| compound | symmetry | case | functional | remark | result | measured |
|---|---|---|---|---|---|---|
| LaCuHf2N4 | Cmcm | - | PBEsol | - | E<sub>form</sub> -1.4 eV atom⁻¹ | - |
| NbWMoS<sub>6</sub> | No. 156 | arsenic dopant on a sulfur site (site 1 of 6), 1 out of 24 | r2SCAN+D3(BJ) | - | electronic DOS in a window of about ±0.4 eV centered on the Fermi energy 0.263 states/eV per atom | - |
| Ba2HfO4 | I4/mmm | - | LDA | - | calculated band gap E<sub>g</sub> 3.4 eV | - |
| Pd<sub>2</sub>InF<sub>8</sub> | No. 12 | - | HISS | - | electronic DOS in a window of about ±0.4 eV centered on the Fermi energy 0.121 states/eV per atom | - |
| Y8Ag2Ga | - | (100) film, about 8 Å thick (on the ordered crystal's own axes), with Cu for the outermost Ag | PBEsol | - | electron work function 3.1 eV | - |
| InAuZrTe<sub>3</sub> | - | (010) thin film, approximately 8 Å thick, indexed in the ordered unit cell, with Tl on the outermost In sites | LDA | - | electron work function 4.0 eV | - |
| Ra2Sn | Fm-3m | - | r²SCAN | - | lattice parameter a 8.656 Å | - |
| epsilon-indium monoselenide | - | phosphorus dopant on a selenium site (site 1 of 2), 1 out of 16 | HSE06 | doubtful | net magnetic moment of the simulation cell (spin only) 0.500 μB; highest spin magnetic moment among all atomic sites 0.117 μB | - |
| WTiSiGe<sub>3</sub> | No. 5 | neutral tungsten vacancy, 36-atom simulation cell | r²SCAN | - | electronic DOS in a window of about ±0.4 eV centered on the Fermi energy 0.367 states/eV per atom | - |
| alpha-zirconium nitride chloride | - | two-dimensional crystal, 3-layer | r2SCAN+rVV10 | - | calculated smallest direct gap 2.239 eV | bulk ZrNCl (R-3m): smallest direct gap = 3.4 eV (at an unstated temperature, by optical absorption) |
| Nb<sub>6</sub>AlGa | No. 200 | - | PET-OMat-S (machine-learned potential) | - | mixing enthalpy with respect to Pm-3n Nb<sub>3</sub>Al and Pm-3n Nb<sub>3</sub>Ga -3.024 meV atom⁻¹ | - |
| Au2Zn3 | Fdd2 | (010) surface, 13.2 Å film | PBEsol | doubtful | electronic DOS in a window of about ±0.2 eV centered on the Fermi energy 0.267 states/eV per atom | - |